| formula | space group | system | theory | remark | calculated minimum direct energy gap [eV] | measured |
|---|---|---|---|---|---|---|
| trigonal PbGeSi2O8 | P3 | - | HSE06@PBE | - | 3.776 | - |
| CaPbHf2O6 | P4mm | - | SCAN | - | 3.933 | - |
| tetragonal NbAlO4 | P-4m2 | - | HSE06@PBE | - | 4.331 | - |
| rhombohedral ordered Mg3Sb1.5As0.5 | R-3m | under an applied pressure of 2 GPa | HSE06@PBE | - | 0.833 | - |
| WMoSe2Te2 | P-6m2 | +1.5% biaxial strain in the (0001) plane | B3PW91 | doubtful: the step to a band edge, which was taken from another method's bands, may not hold here | 0.978 | - |
| cubic TiMg4N4 | P-43m | - | HSEsol | - | 3.841 | - |
| rhombohedral ordered Mg0.4Zn0.6S | R3m | - | PBE+D3(BJ) | - | 2.427 | - |
| tetragonal SnCs2BrClI4 | I4mm | (001)-plane biaxial strain: -1.5% | HSE03 | - | 0.967 | - |
| Hf4S7Se | P3m1 | -2.25% biaxial strain in the (0001) plane | revPBE | - | 0.726 | - |
| cubic Na3SbSe4 | - | - | PBE+D3(BJ) | - | 0.853 | - |
| c-BN | - | - | HSE06@PBE | - | 10.56 | BN (hexagonal (layered), P63/mmc): smallest direct gap = 6.42 eV (film, 300 K, photocurrent excitation spectroscopy) |
| cubic FeMgPbH6 | F-43m | - | GW (G₀W₀@PBE) | - | 1.264 | - |
| clinoenstatite (MgSiO3) | P2_1/c | applied [010]–[001] shear of +3.38% | HSE06@PBE | - | 6.480 | unstrained MgSiO3 (enstatite, Pbca): band gap = 8.8 eV (300 K, normal-incidence specular reflectance) |
| monoclinic Ga3In2P3As2 | Cm | (100)-plane biaxial strain: -1.5% | LDA | - | 0.357 | - |
| orthorhombic Al2Se2ClBr | Pmm2 | (001)-plane biaxial strain: +2.4% | PBE0 | - | 3.054 | - |
| loellingite FeAs2 | - | - | PBE | - | 0.439 | - |